DFT results

When lead on the germanium site in orthorhombic copper germanium selenide (on 1 of 5 sublattice sites) is calculated with HSE06, the DOS within ~0.4 eV of E_F is 0.127 states/eV per atom.
When the (001) surface of Ca2Pd2In3 (C2/m) (13.6 Å film) is calculated with HSE06, the DOS within ~0.2 eV of E_F is 0.517 states/eV per atom.
When a neutral ruthenium antisite on the tungsten site in W2RuB2 (tungsten ruthenium boride) (P4/mbm, #127) (cell size N_atoms = 30) is calculated with OFR2, the DOS within ~0.4 eV of E_F is 0.522 states/eV per atom.
When a (11-20) slab of NaGdSe2 (sodium gadolinium selenide) (R-3m, #166) (6.2 Å slab) is calculated with HSEsol, the maximum atom-resolved spin moment is 7.036 μB.
We ran PBEsol+DMFT on LaMn3Ge2 (lanthanum manganese germanide) (P6_3/mmc, #194) and found that its largest screened d-shell local moment in the paramagnetic phase is 2.783 μB and its maximum equal-time d-shell moment is 3.129 μB.
We ran SOGGA on a neutral titanium antisite on the cobalt site (next to 10 Co and 2 Ti) in Ti-Co compound TiCo8 (I4/mmm, #139) (cell size N_atoms = 27) and found that its DOS within ~0.4 eV of E_F is 1.117 states/eV per atom, its spin polarization near the Fermi level is -54.81 %, its total magnetic moment per cell is 28.52 μB and its maximum atom-resolved spin moment is 1.516 μB.
When Ag3PS4 (Pmn21) is calculated with PBEsol, the mean atomic volume is 20.7 Å³ per atom. As measured, it has a volume of 21.32 Å³/atom (diffraction).
We ran TASK on a (100) slab of KLiZnTe2 (potassium lithium zinc telluride) (C2/m, #12) (12.0 Å slab) and found that its computed bandgap is 3.15 eV.
We ran r2SCAN on nickel on the cobalt site in Y2CoPtC (yttrium cobalt platinum carbide) (P4/mmm, #123) (on 1 of 6 sublattice sites) and found that its a is 4.956 Å, its c lattice constant is 3.569 Å, its doped-site bond distance d_avg, averaged over the 2 nearest neighbours is 1.803 Å and its change in average atomic volume is 0.171 %.
When vanadium on the sulfur site in monazite-type calcium sulfate (on 1 of 4 sublattice sites) is calculated with PBEsol, the computed maximum bandgap in the neighbourhood of the Fermi energy is 3.749 eV and the computed energy gap between occupied and unoccupied states is 0.085 eV.
When a neutral vacant oxygen site (1-fold site) in SrHfV2O8 (strontium hafnium vanadium oxide) (P-3m1, #164) (cell size N_atoms = 36) is calculated with r2SCAN, the average outward displacement of the defect's nearest neighbors is 0.225 Å and the largest displacement of a host atom is 0.362 Å.
We ran HSE06 on IrAsTe (P2_1/c, #14) and found that its computed direct gap E_g,dir is 1.268 eV.